MnFeCoAl (F-43m): calculated and measured properties

Lattice constant a
- calculated, PBEsol: 5.613 Å
- experiment: 5.79 Å (powder XRD)

Net moment
- calculated, PBE: 0.756 μB/atom
- calculated, PBEsol: 0.751 μB/atom
- calculated, r2SCAN: 0.745 μB/atom
- calculated, RPBE: 0.753 μB/atom
- calculated, revPBE: 0.75 μB/atom
- experiment: 0.775 μB (saturation moment per atom, 5 K, SQUID magnetometry)